{"formula": "Ni₅AuZn₆", "sg": "Pmmm, orthorhombic", "case": "biaxial ε_∥ = +1%, (100) plane", "xc": "LDA", "mean atomic volume [Å³/atom]": 11.7}
{"formula": "SnReS₄", "sg": "P2/m, monoclinic", "xc": "r2SCAN+rVV10", "mean atomic volume [Å³/atom]": 20.3}
{"formula": "CdZnTe2", "sg": "R3m", "case": "+2% biaxial strain in the (0001) plane", "xc": "PET-OMat-S (machine-learned potential)", "mean atomic volume [Å³/atom]": 33.8}
{"formula": "Ni₂InSb", "sg": "P2₁, monoclinic", "case": "external pressure of 8 GPa", "xc": "LDA", "mean atomic volume [Å³/atom]": 14.8}
{"formula": "Ge5Si3", "sg": "Cm", "case": "+1.5% uniaxial strain along [100]", "xc": "PBEsol", "mean atomic volume [Å³/atom]": 22.0}
{"formula": "Ge₅HfN₈", "sg": "Pm, monoclinic", "xc": "PET-OMat-S (machine-learned potential)", "mean atomic volume [Å³/atom]": 13.5}
{"formula": "Ca2Cu", "sg": "Pnma", "case": "+3.6% uniaxial strain along [100]", "xc": "PBE+D3(BJ)", "mean atomic volume [Å³/atom]": 30.3}
{"formula": "In₄As₃P", "sg": "P4̄3m, cubic", "case": "uniaxial [001] strain of +1.5%", "xc": "CHGNet 0.3.0 (machine-learned potential)", "mean atomic volume [Å³/atom]": 28.8}
{"formula": "PtNiGeSi", "sg": "P2₁, monoclinic", "case": "biaxial ε_∥ = +2%, (100) plane", "xc": "PBEsol", "mean atomic volume [Å³/atom]": 14.0}
{"formula": "Si₂C₃", "sg": "R3m, rhombohedral", "xc": "r2SCAN+rVV10", "mean atomic volume [Å³/atom]": 9.9}
{"formula": "LaPd₂Si₂", "sg": "I4/mmm, tetragonal", "xc": "PBE", "mean atomic volume [Å³/atom]": 18.5}
{"formula": "SrPbSn₂O₆", "sg": "Pmn2₁, orthorhombic", "xc": "SevenNet-l3i5 (machine-learned potential)", "mean atomic volume [Å³/atom]": 13.9}
{"formula": "Au₁₀InBi", "sg": "C2, monoclinic", "xc": "PBE", "mean atomic volume [Å³/atom]": 19.6}
{"formula": "Ga₃AlO₆", "sg": "R3, rhombohedral", "case": "biaxial ε_∥ = -1%, (0001) plane", "xc": "MACE-MPA-0 (machine-learned potential)", "mean atomic volume [Å³/atom]": 9.5}
{"formula": "wurtzite GaAs", "sg": "P63mc", "xc": "GFN1-xTB (tight binding)", "mean atomic volume [Å³/atom]": 24.1, "expt.": "GaAs (F-43m): volume = 22.59 Å³/atom (diffraction)"}
{"formula": "chalcopyrite LiInTe₂", "xc": "revPBE", "mean atomic volume [Å³/atom]": 35.1}
{"formula": "TeSe₃", "sg": "P4/mmm, tetragonal", "case": "uniaxial [001] strain of -0.8%", "xc": "r2SCAN+D3(BJ)", "mean atomic volume [Å³/atom]": 24.3}
{"formula": "YCoGa₅", "sg": "P4/mmm, tetragonal", "xc": "PBE", "mean atomic volume [Å³/atom]": 17.5}
{"formula": "YSc2In2N5", "sg": "I4mm", "xc": "PBEsol", "mean atomic volume [Å³/atom]": 12.4}
{"formula": "Pb₂SnTiO₆", "sg": "I4/m, tetragonal", "case": "biaxial ε_∥ = +1%, (100) plane", "xc": "PBE", "mean atomic volume [Å³/atom]": 13.4}
{"formula": "NaH2OCl", "sg": "Cmcm", "case": "at 1.5 GPa", "xc": "PET-OMat-S (machine-learned potential)", "mean atomic volume [Å³/atom]": 13.6}
{"formula": "Al₂AsSb", "sg": "R3m, rhombohedral", "case": "biaxial ε_∥ = +2.4%, (101̄0) plane", "xc": "revPBE+D3(BJ)", "mean atomic volume [Å³/atom]": 26.1}
{"formula": "TaNbCN", "sg": "P3m1, trigonal", "case": "uniaxial [11̄00] strain of +1%", "xc": "PBE", "mean atomic volume [Å³/atom]": 11.3}
{"formula": "fcc Ru", "xc": "CHGNet 0.3.0 (machine-learned potential)", "mean atomic volume [Å³/atom]": 14.0, "expt.": "Ru (P63/mmc): volume = 13.55 Å³/atom (diffraction)"}
{"formula": "Y₂Re₄SiGeC₂", "sg": "Amm2, orthorhombic", "case": "external pressure of 6 GPa", "xc": "PBEsol", "mean atomic volume [Å³/atom]": 15.1}
{"formula": "ZnHgSeTe", "sg": "R3m", "xc": "Stillinger-Weber (force field)", "mean atomic volume [Å³/atom]": 27.7}
{"formula": "zinc-blende SiGe", "case": "biaxial ε_∥ = -0.75%, (001) plane", "xc": "GFN1-xTB (tight binding)", "mean atomic volume [Å³/atom]": 23.0}
{"formula": "Sc₄GaN₅", "sg": "R3̄m, rhombohedral", "xc": "MACE-MPA-0 (machine-learned potential)", "mean atomic volume [Å³/atom]": 11.1}
{"formula": "TaMnB₂", "sg": "Amm2, orthorhombic", "case": "biaxial ε_∥ = +0.75%, (010) plane", "xc": "PBEsol", "mean atomic volume [Å³/atom]": 9.8}
{"formula": "CaH₂GeO₄", "sg": "I4̄2d, tetragonal", "case": "external pressure of 6 GPa", "xc": "PET-OMAD-S (machine-learned potential)", "mean atomic volume [Å³/atom]": 9.6}
{"formula": "SiC", "sg": "Imm2, orthorhombic", "xc": "PBE", "mean atomic volume [Å³/atom]": 11.0, "expt.": "SiC (R3m): volume = 10.36 Å³/atom (diffraction)"}
{"formula": "LaY₅O₉", "sg": "Cm, monoclinic", "case": "biaxial ε_∥ = +1.6%, (001) plane", "xc": "PBE", "mean atomic volume [Å³/atom]": 14.8}